Crystal & Space group & Functional & V/N [A^3/atom] & experiment \\
\hline
CsFeO$_2$ & R-3c, No. 167 & r2SCAN+U & 18.6 & - \\
PrIrSi3 & I4mm & PBE & 18.1 & - \\
Ti$_4$Co$_2$N & Fd-3m, No. 227 & r2SCAN & 12.6 & - \\
NaReN$_2$ & P-6m2, No. 187 & r2SCAN & 10.5 & - \\
Se & R-3 & r2SCAN+D3 & 27.4 & volume 27.51 Å³/atom (diffraction) \\
KSn$_2$Cl$_5$ & I4/mcm, No. 140 & HSE06+D3 & 26.4 & - \\
Fe3Co3AsP2 & Imm2 & r2SCAN & 13.0 & - \\
BaMnSb2 & I4/mmm & r2SCAN & 31.0 & volume 31.22 Å³/atom (diffraction) \\